DFT results

Ir2NiCuAl6 (space group Amm2, #38) by PET-OMat-S (machine-learned potential) => volume 14 Å³/atom
Co4RhNiAl6 (space group Imm2, #44), uniaxial strain ε = -0.5% along [001] by HSE12s => electronic DOS in a window of about ±0.4 eV centered on the Fermi energy 0.289 states/eV per atom, near-E_F spin polarization -21.70 %, largest atomic spin magnetic moment 1.626 μ_B
Nb3SnO6 (space group P6322) by MACE-MPA-0 (machine-learned potential) => elastic tensor component C44 8.07 GPa, Poisson's ratio (Voigt–Reuss–Hill average) 0.384
HfZr3Mo2Si4 (space group Immm, #71) by r²SCAN => volume 17 Å³/atom
Li6WO6 (space group R-3, #148), constrained to the Li6UO6 lattice by r²SCAN => calculated energy band gap 3.8 eV
SrLa2Ni3Ag3 (space group P-62m, #189) by GGA-PBEsol => volume 22 Å³/atom
Pb4S2SeTe (space group R-3m, #166), ordered R-3m structure with 40% unlike-atom pairs by r²SCAN => volume 29 Å³/atom
InGa6As5P2 (space group Imm2, #44) by r²SCAN => E_f -0.4 eV/atom
K2In (space group P6/mmm, #191) by r²SCAN => mass per unit volume 2.693 g/cm3, a-axis length 6.250 Å, c-axis lattice parameter 3.518 Å, mean bond length between the In site and its 14 nearest neighbours 3.943 Å
Sr3C (space group Cmme), at 0.5 GPa by GGA-PBEsol => volume 33 Å³/atom
Hf3GeO (space group Cmcm, #63), uniaxial strain ε = +2.4% along [100] by r2SCAN+rVV10 => R(589 nm) 50.15 %, refractive index at 589 nm 3.114, extinction coefficient k at 589 nm 2.840, refractive index at 193 nm 1.878, extinction coefficient k at 193 nm 1.852
Ga2O3 (space group Pnma, #62) by r²SCAN => volume 12 Å³/atom; vs measured: Ga2O3 (C2/m): volume = 10.44 Å³/atom (273 K, diffraction)